{"formula": "Li3CuV4O12", "sg": "C2", "xc": "r²SCAN", "calculated band gap [eV]": 1.0}
{"formula": "LaPt2GaSi", "sg": "P4/nmm", "case": "(101) surface", "xc": "r²SCAN", "electron work function [eV]": 3.1}
{"formula": "Heusler Ni2MnGe", "sg": "Fm-3m", "xc": "r²SCAN", "bulk modulus [GPa]": 174}
{"formula": "strontium hypophosphite (Sr(H2PO2)2)", "sg": "C2/c", "xc": "r²SCAN", "shear modulus of elasticity [GPa]": 11, "Young's modulus (Y) [GPa]": 28}
{"formula": "Ba2Ca2As2O", "sg": "I4/mmm", "xc": "derived from diffusion Monte Carlo on cohesion (with LDA's fixed nodes) and from the RPA on formation and cohesion (on r2SCAN's orbitals)", "RPA underestimation of the cohesive energy [eV atom⁻¹]": 0.19}
{"formula": "Sc4Pt7Ga6", "sg": "Im-3m", "case": "(211) surface", "xc": "r²SCAN", "electron work function [eV]": 4.0}
{"formula": "MnCo", "sg": "Pm-3m", "xc": "r2SCAN+DMFT at 600 K with a fixed double counting, paramagnetic", "E_g (DMFT, paramagnetic) [eV]": 0.0, "largest instantaneous local magnetic moment along one axis from DMFT [μB]": 3.37, "DMFT persistent local moment [μB]": 3.10}
{"formula": "rutile-type cobalt fluoride", "xc": "HSE06", "volume per atom [Å³/atom]": 12, "experiment": "volume 11.68 Å³/atom (293 K, diffraction)"}
{"formula": "AgZn2AlS4", "sg": "I-42m", "xc": "HSE06", "calculated direct gap E_g^dir [eV]": 3.09, "calculated energy gap including spin-orbit interaction [eV]": 3.09}
{"formula": "BiCu3Mn4O12", "sg": "Im-3", "xc": "r²SCAN", "volume per atom [Å³/atom]": 10}
{"formula": "In2AlN3", "sg": "P63mc", "case": "NSP calculation", "xc": "r²SCAN", "bulk modulus [GPa]": 158}
{"formula": "B2 TiRu", "sg": "Pm-3m", "xc": "r²SCAN", "calculated density [g/cc]": 8.53, "ΔE vs. competing phases [meV per atom]": -262, "Fermi-level density of states [per eV per atom]": 0.23}
{"formula": "Ti2InN", "sg": "P63/mmc", "case": "no spin", "xc": "r²SCAN", "ΔH_f [eV atom⁻¹]": -1.2}
{"formula": "YCu4Al", "sg": "Cmmm", "xc": "r²SCAN", "shear modulus of elasticity [GPa]": 55, "Young's modulus (Y) [GPa]": 144}
{"formula": "Zr4NbTe4", "sg": "I4/m", "xc": "r2SCAN+rVV10", "bulk modulus [GPa]": 74}
{"formula": "Mg3WN4", "sg": "Pmn21", "xc": "an optimally tuned hybrid with spin-orbit coupling", "calculated band gap [eV]": 5.3}